Computed values

rVV10 predicts that TaVN (P$\bar{3}$m1) has a heat of formation of -0.81 eV per atom.

DFT (PBEsol) predicts that Cu$_{3}$C (P6$_{3}$22) has a compression modulus of 151 GPa.

rVV10 gives W$_{2}$C$_{3}$ (P6$_{3}$/mmc) a heat of formation of 0.55 eV per atom.

hybrid DFT (HSE06) gives BaLaPd$_{2}$Sb$_{2}$ (P$\bar{3}$m1) a calculated electronic band gap of 0.00 eV.

r2SCAN50+SOC predicts that KNa$_{2}$AuO$_{2}$ (Pnnm) has a calculated direct band gap of 6.337 eV.

MACE-MPA-0 (machine-learned potential) gives MgInAlO$_{4}$ (Imma) a cell volume per atom of 11.5 Å³/atom.

hybrid DFT (HSE06) predicts that Mo3WSe12 (P-1) has a cell volume per atom of 22.6 Å³/atom.

hybrid DFT (HSE06) predicts that TiNb$_{2}$ (Cmcm) has a calculated electronic band gap of 0.00 eV.

r2SCAN+D3(BJ) gives HfSnPtSe$_{6}$ (R3) (biaxial ε$_{∥}$ = -2.4%, (0001) plane) a strain energy of 11.25 meV per atom and a mean in-plane stress σ$_{∥}$ (positive = tensile) of -3.089 GPa.

DFT (PBEsol) predicts that HfTeH$_{2}$ (R3m) (remark: doubtful) has a static k value of 37.4.

DFT (PBEsol) gives RuZnGa2 (P4/mmm) a c-axis resistivity scaling figure of merit (ρ$_{0λ}$) of 9.474 10⁻¹⁶ Ω m².

hybrid DFT (HSE06) predicts that SrIn$_{4}$ (I4/mmm) (remark: without LO-TO splitting) has a highest Γ-point phonon frequency of 176 1/cm.

evGW0@r2SCAN gives RbTlPdF$_{3}$Br (Pm) (biaxial ε$_{∥}$ = +2%, (001) plane) a calculated electronic band gap of 4.72 eV.

DFT (PBEsol) predicts that Y$_{3}$ZnAl$_{3}$Si$_{2}$ (P$\bar{6}$2m) has a lowest Γ-point phonon frequency excluding acoustic modes (imaginary reported as negative) of 120.3 1/cm, a ρ$_{ph}$(300 K) in the ab plane of 44.38 μΩ-cm, a phonon-limited resistivity along the c axis at 300 K of 59.12 μΩ-cm, a λ of 0.475 and an electron mean free path (EMFP) at 300 K of 5.289 nm.

DFT (PBEsol) gives LaCO3F (P-62m) (+2.4% shear strain between [0001] and [11-20]) a strain energy of 0.793 meV per atom and a shearing stress of 0.866 GPa.

In the lab, unstrained Co2FeSi (L2_1 full Heusler, Fm-3m) shows an ordered moment of 2.6 μB (for Fe, 300 K, XMCD at L2). hybrid DFT (HSE06) predicts that L21 Co$_{2}$FeSi (biaxial ε$_{∥}$ = +2.25%, (001) plane) has an average DOS within approximately ±0.2 eV of the Fermi level of 0.117 states/eV per atom, a spin polarization near E$_{F}$ of 100 %, a maximum spin magnetic moment on a single atom of 3.319 Bohr magnetons, a strain energy of 12.14 meV per atom and a mean in-plane stress σ$_{∥}$ (positive = tensile) of 7.226 GPa.

hybrid DFT (HSE06) gives PdAgN2 (R-3m) an elastic modulus C$_{44}$ of 25.55 GPa.

In experiments on unstrained MnPd (CuAuI type, P4/mmm), the ordered moment is 4.4 μB (for Mn, 298 K, neutron diffraction). hybrid DFT (HSE06) predicts that L10 MnPd (P4/mmm) (+3% uniaxial strain along [001], other dimensions held) has an average DOS within approximately ±0.4 eV of the Fermi level of 0.245 states/eV per atom, a frequency of the highest optical mode at Γ in the computed cell of 201.3 1/cm, a maximum spin magnetic moment on a single atom of 4.550 Bohr magnetons, a strain energy of 7.321 meV per atom and a σ$_{uniaxial}$ (tensile > 0) of 4.848 GPa.

hybrid DFT (HSE06) gives MgHg$_{3}$S$_{2}$Se$_{2}$ (R$\bar{3}$m) (at the lattice parameters of MgPb$_{3}$S$_{2}$Se$_{2}$) an average DOS within approximately ±0.2 eV of the Fermi level of 0.308 states/eV per atom.

Measurements on unstrained YNbO4 (C2/c) find a volume of 12.22 Å³/atom (diffraction). hybrid DFT (HSE06) gives YNbO$_{4}$ (yttrium niobate) (P2/c) (under uniaxial strain of -1.2% in the [100] direction) a cell volume per atom of 12.1 Å³/atom.

DFT-LDA predicts that ordered Zr$_{2}$Al$_{0.5}$Ga$_{0.5}$ (I422) has an average DOS within approximately ±0.2 eV of the Fermi level of 1.113 states/eV per atom.

rSCAN predicts that KNa$_{2}$Au$_{3}$C$_{6}$ (C2/m) (remark: doubtful: it includes the strain energy of another functional's geometry) has a heat of formation of 0.18 eV per atom.

rev-vdW-DF2 predicts that Ti6In2N (Fm-3m) has a cell volume per atom of 16.1 Å³/atom.

hybrid DFT (HSE06) predicts that Hf$_{2}$GaBi$_{3}$ (P$\bar{4}$m2) has an average DOS within approximately ±0.2 eV of the Fermi level of 0.319 states/eV per atom.